DFT results

Compound; Space group; Functional; Remark; Formation energy [eV/atom]; lab value
HoIr; Pm-3m, no. 221; DFT-PBE; -; -0.8; formation enthalpy = -161 kJ/mol (298 K, high temperature calorimetry)
B6BrK3O10; R3m, no. 160; DFT-HSE06; -; -2.5; -
LaRh; Cmcm, no. 63; r2SCAN+D4; -; -0.7; formation enthalpy = -113 kJ/mol (298 K, high temperature calorimetry)
orthorhombic GeSe; -; DFT-HSE06; -; -0.2; formation enthalpy = -50.3 kJ/mol, or -0.26066 eV/atom (298.15 K)
cubic CdS; F-43m, no. 216; MS2; -; -0.6; formation enthalpy = -148 kJ/mol (give or take 0.022, at 298 K, by oxide melt solution calorimetry)
beta-Ti3Au; Pm-3n; r2SCAN+D3; -; -0.4; -
TaMn2; P63/mmc; vdW-DF2; -; -0.2; formation enthalpy = -43 kJ/mol (give or take 0.026, by direct synthesis calorimetry)
Cs2MgSn3Se8; P212121; vdW-DF2; -; -0.8; -
C15 LuFe2; Fd-3m; BEEF-vdW; -; -0.1; -
wolframite-type InNbO4; -; r2SCANh; -; -2.5; -
scheelite O4SrW; I41/a, no. 88; BLYP; -; -2.9; formation enthalpy = -393 kcal/mol (298 K)
HfAu3; Pmmn; PBE+D3; -; -0.5; -
MnV2O4; Fd-3m; DFT (LDA); -; -2.2; -
O2Sr; I4/mmm, no. 139; MACE-MPA-0 (a learned potential that was trained on PBE), at its own relaxed structure and not DFT's; -; -1.8; formation enthalpy = -156.4 kcal/mol (single crystal, 298 K)
PrNi5; P6/mmm; B3LYP; -; -0.3; formation enthalpy = -161 kJ/mol (298 K, uses interpolated dissolution enthalpy for Pr, aluminium solution calorimetry)
cubic H2Lu; -; PBE+D3; -; -0.7; formation enthalpy = -208 kJ/mol
beta-pyrochlore KO6Os2; -; revTPSS; -; -1.1; -
ZrSeS; P3m1; PBE+D3; -; -1.5; -
Ta4AlC3; P63/mmc; PBE+D3; -; -0.6; -
Ca3ZrSi2O9; P21/c; BLYP; -; -3.3; -
rock-salt BrNa; Fm-3m, no. 225; DFT-r2SCAN; -; -1.8; formation enthalpy = -361.7 kJ/mol (298 K)
SeCl4; C2/c; revPBE+D3; -; -0.5; formation enthalpy = -183 kJ/mol (298 K)
Au2K2S4Sn; P-1, no. 2; revPBE+D3; -; -0.7; -
hexagonal B2Ta; -; DFT (LDA); -; -0.7; formation enthalpy = -209.2 kJ/mol (hexagonal, 298 K)
Ba2BiInSe5; Cmc21, no. 36; DFT (LDA); -; -1.2; -
tetragonal LaC2; I4/mmm; optB88-vdW; -; -0.3; formation enthalpy = -17 kcal/mol (298 K)
ClLiO4; Pnma, no. 62; r2SCAN+D3; -; -0.7; formation enthalpy = -91 kcal/mol, or -0.658 eV/atom (298 K)
Li(H2SeO3)(HSeO3); Pc; DFT-r2SCAN; -; -1.1; formation enthalpy = -1371.7 kJ/mol (single crystal, 298.15 K, solution calorimetry)
SmBiW2O9; Pnma; B3LYP; -; -2.5; -
monoclinic CrS; -; revPBE+D3; D3 may have made this false; -0.8; formation enthalpy = -155.65 kJ/mol (monoclinic, 298 K)
Ba2InSbSe5; Cmc21, no. 36; r2SCAN, corrected for spin-orbit coupling; -; -1.4; -
CInZr2 MAX phase; -; revTPSS; -; -0.8; -